Calculated properties

Compound  Space group  Case  Method  Remark  Result  expt.
vanadium(III) oxychloride  No. 59  two-dimensional crystal, 1L  PBE+D3(BJ)  -  net magnetic moment μ 0.67 μB/atom  -
wolframite-type magnesium tungstate  -  (001) surface, thickness t = 10.0 Å  DFT-PBEsol  -  calculated smallest direct gap 3.581 eV  bulk MgWO4 (P2/c): band gap 4.95 eV (77 K, excitation threshold of thermally stimulated luminescence)
tetragonal BaNi2As2  I4/mmm  (100) surface, 4.1 Å film  DFT-PBEsol  -  WF 4.48 eV  -
beta-silicon nitride  -  sulfur on the nitrogen site (site 1 of 2), sublattice concentration 1/24  DFT-PBEsol  -  unit-cell edge length a 7.706 Å; c-axis lattice parameter 2.929 Å; mean dopant-site bond length (CN = 3) 2.182 Å; ΔV_atom/V_atom 2.675 %  -
WMo2  Fmmm  (001) surface, 20.2 Å film  DFT-PBE  -  WF 4.50 eV  -
4H-silicon carbide  -  neutral fluorine in an interstitial position, cell size N_atoms = 32  GFN1-xTB (tight binding)  -  calculated largest energy gap near the Fermi level 2.369 eV; calculated HOMO-LUMO energy gap ΔEHL 0.000 eV  undoped SiC (4H, P63mc): band gap 3.2 eV (298 K)
chalcopyrite copper gallium telluride  No. 122  -  SevenNet-0+D3(BJ) (machine-learned potential)  -  formation energy from the elements -0.21 eV/atom  formation enthalpy -168.2 kJ/mol, or -0.4358 eV/atom
AuCu3-type YIn3  Pm-3m  (111) surface, 10.5 Å film  DFT-PBE  -  WF 3.96 eV  -
Al2FeCr  No. 123  molybdenum on the chromium site, sublattice concentration 1/8  DFT (LDA)  -  substitution energy -0.07 eV  -
TaTiSi4  No. 22  neutral titanium vacancy, cell size N_atoms = 36  r²SCAN+SOC  -  mean density of states in a window of roughly ±0.4 eV centred on EF 0.280 states/eV per atom  -
In5Sb4Bi  No. 160  (11-20) surface, thickness t = 7.0 Å  DFT-PBEsol  -  mean nearest-neighbor separation 2.834 Å; slab thickness between the outermost nuclei 5.368 Å; shortest interatomic distance 2.813 Å  -
IrTiO4  No. 65  -  DFT-PBE  doubtful: it includes the strain energy of another functional's geometry  formation energy from the elements -1.89 eV/atom  -